Compound, Space group, System, Theory, Remark, Result, observed
Ru₂RhCo₃, P3m1, -, MACE-MPA-0 (machine-learned potential), without LO-TO splitting, highest zone-center phonon 261 cm-1, -
AgSe₂TaO₇, Cmcm, -, HSE12, -, computed band gap 4.27 eV, "band gap 3.55 eV (powder, 295 K, diffuse reflectance)"
Y₂ScCu₃, P4/mmm, "neutral scandium-site vacancy, 24 atoms per supercell, pure elements as reference", PET-OMat-S (machine-learned potential), -, formation energy 2.36 eV, -
Ta₄InSe₄S₄ (001), F-43m, 10.4-Å-thick slab, HSE06, -, density of states within about 0.2 eV of the Fermi level 0.298 states/eV per atom, -
Pt₃Ni₄, R-3m, -, PET-OMat-S (machine-learned potential), without LO-TO splitting, highest zone-center phonon 276 cm-1, -
Ba2CoN2, C2/m, "(010) surface, 11.2 Å film", HSE06, "doubtful: the cells may be in different spin or electronic states, so their differences needn't come from the stated change", magnetic moment 0.40 μB/atom, -
Chevrel-phase SrMo₆Se₈, -, "titanium-for-molybdenum substitution, sublattice concentration 1/12", HISS, "doubtful: the average over energy may be far from the value at the Fermi level itself, and can even change the other way", density of states within about 0.4 eV of the Fermi level 0.106 states/eV per atom, -
Hg₂Zn₃SeS₂Te₂, Cm, -, PET-OMat-S (machine-learned potential), -, bulk modulus 47 GPa, -
A15 Nb₃In, -, "gold-for-niobium substitution, sublattice concentration 1/24", PBEsol, -, density of states within about 0.4 eV of the Fermi level 1.091 states/eV per atom, -
Mg₂GaGe, P2₁/m, -, PET-MAD-S 1.6 (machine-learned potential), -, bulk modulus 56 GPa, -
post-perovskite MgGeO₃, Cmcm, "iron-for-germanium substitution, x_Fe = 8.33%", PBEsol, -, net spin moment of the cell 2 μB; largest spin moment on one atom 1.593 μB, -
ZrAu₂ (100), I4/mmm, 8.9-Å-thick slab, LDA, -, density of states within about 0.2 eV of the Fermi level 0.685 states/eV per atom, -